Crystal  Space group  Case  Functional  Result  lab value
SrPt2Al  Cmcm  -  PBE  formation energy -0.86 eV per atom  -
Rb2NaMnCl6  I4/m  element: Mn  PBEsol+U+V (U and V by linear response)  largest atomic magnetic moment from PBEsol+U+V 3.98 Bohr magnetons  -
ordered K0.5Na0.5Si4  P2/m  compare: elements  RPBE  E_g (RPBE) 0.00 eV  -
Cs2KSb  Fm-3m  -  HSE06  calculated smallest direct gap 1.44 eV  -
SrZnBiH  P3m1  -  r2SCAN  total magnetic moment per atom 0.00 μ_B/atom  -
TlCl  Pm-3m  -  r2SCAN+rVV10  mass per unit volume 7.29 g cm⁻³; energy relative to competing phases -215 meV atom⁻¹; E_coh 3.05 eV per atom  density 7 g/cm³ (cubic, 293 K), cohesive energy 2.6 eV per atom
Li2ZnSiS4  Pc  gap: HSE06, wavelength: 1030, thickness: 500  r2SCAN+rVV10 with independent particles and HSE06's gap  high-frequency dielectric constant ε_∞ in the independent-particle approximation 4.47  -
Eu(OH)Cl  P3m1  -  PBE  mass per unit volume 4.48 g cm⁻³; energy relative to competing phases 30 meV atom⁻¹; E_coh 4.24 eV per atom  -
calcite-type chromium borate  -  -  r2SCAN+U  G-modulus 125.2 GPa; elastic modulus 314 GPa  -
MnRuBr5  C2/m  -  r2SCAN+U+rVV10  max. atomic moment 4.49 Bohr magnetons; saturation magnetisation μ_0M_s 0.25 T; energy gain of the FM state over the most stable alternative spin configuration 2 meV per magnetic atom  -
ScS (scandium monosulfide)  P6_3/mmc  -  PBE  G-modulus 63 GPa; elastic modulus 155 GPa  -
TmRu3B2  P6/mmm  -  PBE  atomic volume 13.1 A^3/atom  volume 12.97 Å³/atom (diffraction)
NaGeCl3  P213  -  HSE06  calculated smallest direct gap 4.68 eV  -
LuAuSi  P-6m2  -  PBE  mass per unit volume 11.46 g cm⁻³; energy relative to competing phases -56 meV atom⁻¹; E_coh 4.68 eV per atom; DOS at the Fermi level 0.18 per eV per atom  -
Mg3NbB6  R3m  -  r2SCAN  bulk modulus K 147 GPa  -
LaSeF (lanthanum fluoride selenide)  P6_3/mmc  -  HSE06  atomic volume 21.1 A^3/atom  -